Calculated properties

With r²SCAN, we obtain for substitutional Na on the Li site (3-fold site) in TiLi2TeO6 (R3) (1/8 substitution) a computed widest gap in the density of states around E_F of 2.867 eV and a computed E_gap (HOMO-LUMO) of 2.867 eV. In the lab, undoped TiLi2TeO6 (Pnn2) shows a band gap of 3.67 eV. Calculations on the (110) surface of CuPt4Co3 (P4/mmm) (7.6 Å thick layer) with HSE (remark: doubtful: the cells may be in different spin or electronic states, so their differences needn't come from the stated change) yield a D(E) averaged from about 0.2 eV below to about 0.2 eV above E_F of 0.320 states/eV per atom, a spin polarization near the Fermi level of -27.15 % and a highest spin magnetic moment among all atomic sites of 2.583 Bohr magnetons. With r²SCAN+D3(BJ)-ATM, we obtain for substitutional In on the Cd site (site 2 of 2) in BiAlCd2O6 (R3) (1/8 substitution) a computed widest gap in the density of states around E_F of 1.900 eV and a computed E_gap (HOMO-LUMO) of 0.000 eV. With r²SCAN, we obtain for SnPb5SeS5 (Pm) a formation energy per atom of -0.63 eV per atom. Calculations on the (100) surface of Rh2SrSiAs (I4mm) (6.2 Å thick layer) with r²SCAN yield a D(E) averaged from about 0.2 eV below to about 0.2 eV above E_F of 0.488 states/eV per atom. With PET-OMAD-S (machine-learned potential), we obtain for a neutral Ti antisite on the Zr site in TiZrN2 (I41/amd) (relative to the pure elements, supercell of 32 atoms) a formation energy of 0.03 eV. With r²SCAN, we obtain for a freestanding sheet of Hf2S2TeSe a VBM depth below vacuum of 5.66 eV. Calculations on a neutral Sb-on-N antisite in Ga4NP2Sb (P3m1) (32-atom cell) with DFT-LDA yield a D(E) averaged from about 0.4 eV below to about 0.4 eV above E_F of 0.129 states/eV per atom.